Computed values

compound & symmetry & case & measured & method & remark & result \\
\hline
MnSiN2 & P63/mmc & - & - & SevenNet-l3i5 (machine-learned potential) & not the ground state; doubtful: it relaxed to a cell whose proportions differ from the given one's by over 8% & lowest optical phonon frequency at Γ (imaginary shown as negative) 73.37 cm⁻¹ \\
VMoNi$_{8}$ & P4/m & - & - & SevenNet-0 (machine-learned potential) & - & B$_{0}$ 199 GPa \\
tetragonal yttrium digermanate & - & - & - & r²SCAN+D3(BJ)-ATM & - & static ε$_{r}$ 11 \\
ScNi$_{2}$Al$_{5}$ & Immm & - & - & MACE-MPA-0 (machine-learned potential) & - & Hill-averaged shear modulus G$_{H}$ 48.08 GPa; VRH Young's modulus 124.2 GPa; Poisson's ratio (Voigt–Reuss–Hill average) 0.292; speed of sound (longitudinal, polycrystalline) 6.445 km/s; transverse sound velocity v$_{t}$ of the polycrystalline aggregate 3.496 km/s; θ$_{D}$ from elastic constants 463.9 K \\
Mg$_{2}$PbSnSe$_{4}$ & Pmm2 & - & - & HSEsol & - & calculated band-gap energy 1.0 eV \\
GdZn$_{2}$Ge$_{2}$ & I4/mmm & on the lattice of GdCu2Ge2 & - & BEEF-vdW & - & density of states N(E) averaged over approximately E$_{F}$ ± 0.2 eV 0.442 states/eV per atom; near-E$_{F}$ spin polarization -24.65 %; max. atomic spin moment m$_{s}$ 6.693 μB \\
TaCo$_{2}$ & C2/m & - & - & WC & - & density of states N(E) averaged over approximately E$_{F}$ ± 0.2 eV 0.835 states/eV per atom; near-E$_{F}$ spin polarization -14.38 %; max. atomic spin moment m$_{s}$ 0.254 μB \\
NiCu$_{6}$ & Fmmm & - & - & MACE-MPA-0 (machine-learned potential) & without LO-TO splitting & ω$_{max}$(Γ) 256 cm⁻¹ \\
Zn$_{2}$PbSe$_{4}$ & I$\bar{4}$2m & - & - & HSE06 hybrid DFT & - & calculated band-gap energy 0.4 eV \\
SrAu$_{5}$ & P6/mmm & - & - & PET-OMat-S (machine-learned potential) & - & C44 18.92 GPa; Poisson's ratio (Voigt–Reuss–Hill average) 0.398; speed of sound (longitudinal, polycrystalline) 2.877 km/s; transverse sound velocity v$_{t}$ of the polycrystalline aggregate 1.184 km/s; θ$_{D}$ from elastic constants 142.6 K \\
Mg$_{3}$Cd$_{3}$S$_{4}$Se$_{2}$ & P3m1 & -1.5% biaxial strain in the (0001) plane & - & DFT (PBEsol) & - & electron effective mass 0.17 m_0 \\
YNiAl$_{4}$Ga$_{2}$ & R$\bar{3}$m & - & - & r2SCAN meta-GGA & - & density of states N(E) averaged over approximately E$_{F}$ ± 0.2 eV 0.404 states/eV per atom \\
RbRh3O6 & C2/m & on the lattice of RbCo3O6 & - & DFT-LDA & - & calculated band-gap energy 0.0 eV \\
rock-salt LaS & Fm-3m & - & - & AM05 & - & density of states N(E) averaged over approximately E$_{F}$ ± 0.2 eV 0.555 states/eV per atom; Fermi-surface average of v$_{F}$ 7.222 10⁵ m/s; Hill-averaged shear modulus G$_{H}$ 43.37 GPa; VRH Young's modulus 111.7 GPa; C11 215.3 GPa; C12 24.19 GPa \\
HfWO$_{5}$ & C2/m & +1% uniaxial strain along [001], other dimensions held & - & DFT (PBEsol) & doubtful & electron effective mass 1.33 m_0 \\
Co7Cu & Fm-3m & on the lattice of Pd7Cu & - & LDA (VWN) & - & magnetic moment per atom 1.6 μB/atom \\
Mg2Hg2ZnSe5 & R3m & - & - & PET-OMat-S (machine-learned potential) & - & B$_{0}$ 45 GPa \\
CoPt$_{3}$Al$_{12}$ & P4/mmm & -1.5% biaxial strain in the (001) plane & - & r2SCAN meta-GGA & - & lattice strain perpendicular to the (001) planes 1.018 % \\
Y$_{2}$HfO$_{5}$ & Cmcm & -1.2% biaxial strain in the (001) plane & - & PET-OMat-S (machine-learned potential) & - & volume per atom 15 Å³/atom \\
Mn$_{2}$GeI$_{6}$ & P$\bar{3}$1m & - & - & SOGGA11-X & - & max. atomic spin moment m$_{s}$ 4.565 μB \\
C$_{34}$H$_{20}$F$_{4}$O$_{2}$ & P$\bar{1}$ & at 3 GPa & C34H20F4O2 (P-1) at ambient pressure: volume 10.09 Å³/atom (93 K, diffraction) & r²SCAN+D3(BJ) & - & volume per atom 8 Å³/atom \\
MnBi$_{2}$O$_{6}$ & P$\bar{3}$1m & - & - & PET-OMat-S (machine-learned potential) & not the ground state & C44 38.50 GPa; Poisson's ratio (Voigt–Reuss–Hill average) 0.297; speed of sound (longitudinal, polycrystalline) 4.407 km/s; transverse sound velocity v$_{t}$ of the polycrystalline aggregate 2.366 km/s; θ$_{D}$ from elastic constants 326.5 K \\
rock-salt HgSe & Fm-3m & - & HgSe (F-43m): volume 28.15 Å³/atom (diffraction) & r2SCAN meta-GGA & - & volume per atom 24 Å³/atom \\
BeCd4Te5 & I-4 & - & - & PET-MAD-S 1.6 (machine-learned potential) & - & volume per atom 32 Å³/atom \\
Mg$_{3}$Pb$_{4}$S$_{7}$ & R$\bar{3}$m & +0.75% shear strain between [1-100] and [0001] & - & r2SCAN meta-GGA & - & strain energy 0.192 meV/atom; stress in shear 0.355 GPa \\
NiCu$_{5}$ & R32 & - & - & RPA@r²SCAN & - & enthalpy of formation 0.0 eV/atom \\
Al$_{5}$Sb$_{3}$Te$_{3}$ & Pmm2 & +1.5% biaxial strain in the (001) plane, other dimensions held & - & HSE06 hybrid DFT & - & mean nearest-neighbour (NN) spacing 2.640 angstrom; shortest Te–X distance (X in the first shell) 2.569 angstrom; longest Te bond length in the first coordination shell 2.710 angstrom \\
Y$_{4}$PdAu$_{2}$Zn & R$\bar{3}$m & +1% uniaxial strain along [11-20] & - & r2SCAN meta-GGA & - & density of states N(E) averaged over approximately E$_{F}$ ± 0.2 eV 0.534 states/eV per atom; strain energy 0.628 meV/atom; σ (uniaxial, tension positive) 0.895 GPa \\
WCrPt$_{2}$ & Cmmm & - & - & rSCAN & not the ground state & density of states N(E) averaged over approximately E$_{F}$ ± 0.2 eV 0.827 states/eV per atom; Fermi-surface average of v$_{F}$ 3.444 10⁵ m/s; near-E$_{F}$ spin polarization 32.37 %; max. atomic spin moment m$_{s}$ 3.114 μB \\
Al2B5N4P3 & Imm2 & - & - & r2SCAN meta-GGA & - & enthalpy of formation -0.4 eV/atom \\
Zr4N3 & C2/m & - & - & HSE06 hybrid DFT & - & calculated band-gap energy 0.0 eV \\
LiTaOsSn & F$\bar{4}$3m & - & - & DFT-LDA & - & direction-averaged hole mass m$_{h}$ (harmonic mean) 0.491 m_0 \\